Simulation summary

Rb₃NaMnCl₆ in R-3m was studied in r²SCAN+U+rVV10, where its formation energy equals -2.01 eV atom⁻¹. Cs₂CoP₂ in Cmcm was studied in r²SCAN, where its formation energy equals -0.46 eV atom⁻¹. Ga₃PSe₃ in C222₁ was studied in r²SCAN, where its volume equals 23.6 A^3/atom. Gd₂FeAl₃ in R-3m was studied in r²SCAN, where its volume equals 19.8 A^3/atom. Na₂ZrWN₄ in I-4 was studied in r²SCAN, where its volume equals 15.9 A^3/atom. Nd₃B₂N₄ in Immm was studied in PBE (remark: 4f moments left out), where its net magnetic moment μ equals 0.00 μB per atom. Rb2AgBi in Cmcm was studied in r²SCAN, where its formation energy equals -0.41 eV atom⁻¹. Within r²SCAN, (H3O)Na3(SO4)2·H2O in P1 is found to have a volume of 10.8 A^3/atom. Li₃Co₂RuO₆ in C2/m was studied in r²SCAN+U (remark: the magnetic order is undecided), where its net magnetic moment μ equals 0.00 μB per atom. RbLi₂NbS₄ in I-42m was studied in r²SCAN, where its volume equals 24.9 A^3/atom. Within r²SCAN+U, BaFe₄O₅ in Immm is found to have a net magnetic moment μ of 0.00 μB per atom. Within HSE06, AgI (silver iodide) in R3m is found to have a calculated bandgap of 2.14 eV. When AgI (phase not stated) is measured, the band gap is 2.8 eV (direct). Ni₂Si (dinickel silicide) in Pnma was studied in PBE, where its volume equals 11.0 A^3/atom. When Ni2Si (Pnma) is measured, the volume is 10.92 Å³/atom (diffraction). Ca7Y2O10 in P-1 was studied in r²SCAN, where its calculated minimum vertical gap between the valence and conduction bands equals 4.51 eV. MgTiF₆ (magnesium hexafluorotitanate) in R-3 was studied in r²SCAN+U, where its formation energy equals -3.75 eV atom⁻¹. Within r²SCAN+U, MnPdF₆ in R-3 is found to have a net magnetic moment μ of 0.62 μB per atom. Within PBE, Fe₃Ge₂Sb in P6/mmm is found to have a volume of 15.3 A^3/atom. KNdSiS4 in P21 was studied in G0W0 with the Bethe-Salpeter equation (from r²SCAN) (remark: 4f levels left out), where its lowest G₀W₀-BSE excitation energy at Q = 0 equals 4.00 eV and its calculated binding energy of the exciton associated with the optical gap equals 0.57 eV. Within r²SCAN, Rb₂NaOsO₆ in P4mm is found to have a volume of 16.3 A^3/atom. Within r²SCAN, LiMnF₃ in R3c is found to have a largest atomic magnetic moment of 4.19 Bohr magnetons, a net magnetization of 0.00 T and a ferromagnetic stabilization energy relative to the lowest competing magnetic order of -25 meV per magnetic atom. β-antimony trioxide (spin-restricted) was studied in r²SCAN+rVV10, where its volume equals 16.3 A^3/atom. Experiment gives Sb2O3 (Pccn) a volume of 16.50 Å³/atom (diffraction). Within r²SCAN+U, LiPdVO₄ in Imma is found to have a formation energy of -1.82 eV atom⁻¹. Within r²SCAN+rVV10, Ca₄PbO₅ in C2/m is found to have a volume of 14.4 A^3/atom. BaLu₂S₄ in Cmcm was studied in HSE06, where its calculated bandgap equals 2.11 eV.